1. ZrHf$_{4}$S$_{5}$Se$_{5}$ (P3m1), P substituting for Se (P$_{\mathrm{Se}}$) (site 4 of 5), 1-in-15 replacement: rVV10 calculated electronic gap between occupied and empty levels 0.000 eV
2. Zr$_{3}$S$_{2}$Se$_{4}$ (P3m1), Sb substituting for Se (Sb$_{\mathrm{Se}}$) (site 4 of 4), 1-in-16 replacement: r²SCAN+D3(BJ) energy of substitution 2.71 eV
3. La$_{2}$MgSi$_{2}$ (P4/mbm), neutral Mg vacancy defect (Vac$_{\mathrm{Mg}}$), 30 atoms per supercell, pure elements as reference: OFR2 (remark: doubtful: it includes the strain energy of another functional's geometry) formation enthalpy 1.74 eV
4. Ga$_{5}$As$_{3}$Se$_{3}$ (Pmm2), Ge substituting for As (Ge$_{\mathrm{As}}$) (site 1 of 2), 1-in-12 replacement: rVV10 (remark: doubtful) total magnetic moment per cell 0.443 μ_B, maximum atom-resolved spin moment 0.064 μ_B
5. Mg2Cd4S3Se3 (P2/m), As substituting for Se (next to 2 Cd and 4 Mg), 1 in 6: r2SCAN meta-GGA (remark: doubtful) total magnetic moment per cell 0.334 μ_B, maximum atom-resolved spin moment 0.093 μ_B
6. Cu$_{4}$NiRh (P4/mmm): r2SCAN meta-GGA electronic density of states near the Fermi level (within about 0.4 eV) 0.840 states/eV per atom
7. Ga$_{2}$SrTe$_{4}$ (Cccm): PBE0 calculated band gap E$_{g}$ 1.74 eV [lab value: Ga2SrTe4 (I4/mcm): band gap 0.93 eV (powder, 295 K, diffuse reflectance)]
8. Cs2IrCl4Br2 (I4/mmm): r2SCAN meta-GGA electronic density of states near the Fermi level (within about 0.4 eV) 0.550 states/eV per atom, degree of spin polarisation around E$_{F}$ -55.82 %, maximum atom-resolved spin moment 0.616 μ_B
9. GeGa$_{2}$O$_{4}$ (Ama2), H substituting for O (H$_{\mathrm{O}}$) (site 1 of 3), 1-in-24 replacement: r2SCAN meta-GGA energy of substitution 4.58 eV
10. Pd6SnSb2 (P-62m), (10-10) surface, 12.9 Å film: r2SCAN meta-GGA surface energy σ 1.05 J/m2
11. Mo$_{4}$NbTi(010) surface (Cmmm), t$_{film}$ = 14.3 Å: r2SCAN meta-GGA work function φ 3.88 eV
12. Ti3Ru4Al (I4/mmm): PBEsol+DMFT largest long-lived d-shell local moment in the paramagnetic state 0.037 μ_B, largest instantaneous d-electron local moment 1.543 μ_B, quasiparticle mass renormalisation 1.098